PET-OMat-S (machine-learned potential) predicts that Ru3SnC (Pm-3m) has an average volume per atom of 13.7 Å^3/atom.
PBE predicts that Mn3NiN (Pm-3m) has an average volume per atom of 10.1 Å^3/atom.
PW91 gives NbWAl (P-6m2) an average volume per atom of 17.0 Å^3/atom.
PBEsol predicts that Hg3Zn2S3Se2 (R3m) has an average volume per atom of 24.2 Å^3/atom.
PBEsol predicts that NdMn2Si2 (I4/mmm) (+2% uniaxial strain along [001]) has an average volume per atom of 15.8 Å^3/atom. When unstrained NdMn2Si2 (I4/mmm) is measured, the volume is 16.99 Å³/atom (diffraction).
PBE gives Si3GeSn2 (I-4m2) (pressurized to 1 GPa) an average volume per atom of 25.5 Å^3/atom.
PBEsol gives Ni2AgSn (Fm-3m) ((111) plane strained biaxially by +1.6%) an average volume per atom of 14.4 Å^3/atom.
r2SCAN gives TiGe3O8 (C2/m) ((010) plane strained biaxially by +2%) an average volume per atom of 9.9 Å^3/atom.
PBEsol gives Mn2Fe2PdNi3 (P4mm) (+1.5% uniaxial deformation along [001]) an average volume per atom of 11.9 Å^3/atom.
SevenNet-0 (machine-learned potential) predicts that rocksalt titanium nitride (-2.4% uniaxial deformation along [111]) has an average volume per atom of 9.5 Å^3/atom. When unstrained TiN (Fm-3m) is measured, the volume is 9.51 Å³/atom (diffraction).
PET-MAD-S 1.6 (machine-learned potential) predicts that Pb3ZrF10 (Pmmm) has an average volume per atom of 14.0 Å^3/atom. In experiments on Pb3ZrF10 (Cmcm), the volume is 14.49 Å³/atom (diffraction).
PW91 gives GeTi3O8 (Pmmm) an average volume per atom of 10.5 Å^3/atom.
GFN1-xTB (tight binding) gives Ru11Pt (Pmm2) an average volume per atom of 14.4 Å^3/atom.
GFN1-xTB (tight binding) gives ordered Hf0.25Ti0.75O2 (Immm) (-0.75% uniaxial deformation along [010]) an average volume per atom of 9.7 Å^3/atom.
PBE+D3(BJ) predicts that ordered In0.75Ga0.25Se (Pm) has an average volume per atom of 28.1 Å^3/atom.
PET-OMat-S (machine-learned potential) gives Si2CGe (I-42d) ((100) plane strained biaxially by -0.75%) an average volume per atom of 15.0 Å^3/atom.